First-principles data

HfSiTi [P4/nmm], +1.6% [110] uniaxial strain | MACE-MPA-0 (machine-learned potential) (remark: without LO-TO splitting) | top optical phonon 311 cm-1
BiS3Sc [R3c], ε = +1.6% along [1-100], all other strain components zero | PBEsol (remark: without LO-TO splitting) | top optical phonon 329 cm-1
Mo2SSe7Sn2 [P3m1] | r2SCAN+rVV10 (remark: without LO-TO splitting) | top optical phonon 381 cm-1
trirutile-type Bi2MgO6, (001)-plane biaxial strain: +1% | BEEF-vdW (remark: without LO-TO splitting) | top optical phonon 591 cm-1
Nb4Co3Ir [I4/mmm], -4.5% uniaxial strain along [110], other dimensions held | r2SCAN (remark: without LO-TO splitting) | top optical phonon 302 cm-1
Hg3S3SeZn [P3m1], cell parameters taken from Cd3ZnS3Se | MACE-MPA-0 (machine-learned potential) (remark: without LO-TO splitting) | top optical phonon 296 cm-1
Hg5MgSe4Te2 [P31m] | r2SCAN (remark: without LO-TO splitting) | top optical phonon 254 cm-1
BaGe6Pt2Sr [Amm2], -1.5% [001] uniaxial strain | PET-MAD-S 1.6 (machine-learned potential) (remark: without LO-TO splitting) | top optical phonon 218 cm-1
Cs3HO4S [P-43m] | r2SCAN (remark: without LO-TO splitting) | top optical phonon 1076 cm-1
3R-NbS2 [R3m] | GFN1-xTB (tight binding) (remark: doubtful: it relaxed to a cell whose proportions differ from the given one's by over 8%; without LO-TO splitting) | top optical phonon 343 cm-1; vs expt.: highest zone-centre phonon 450 cm⁻¹ (3-layer polytype, Raman spectroscopy)
CaO6Ta2 [P4/mmm] | LDA (remark: without LO-TO splitting) | top optical phonon 935 cm-1
Al3Ru4W [I4/mmm], ε = -2.25% along [100], all other strain components zero | HSE06 (remark: without LO-TO splitting) | top optical phonon 392 cm-1
CuS2SeSn [C2/m] | rVV10 (remark: without LO-TO splitting) | top optical phonon 333 cm-1
CaCu2Se4Si [I-42m], cell parameters taken from CaCu2SiS4 | PBEsol (remark: without LO-TO splitting) | top optical phonon 487 cm-1
AsMn2 [P4/nmm], +1% [100] uniaxial strain | PBEsol (remark: without LO-TO splitting) | top optical phonon 333 cm-1
CsAuF6 [R-3m], -1% biaxial strain in the (0001) plane | r2SCAN (remark: without LO-TO splitting) | top optical phonon 629 cm-1; vs expt.: unstrained CsAuF6 (R-3): highest zone-centre phonon 640 cm⁻¹ (powder, infrared absorption)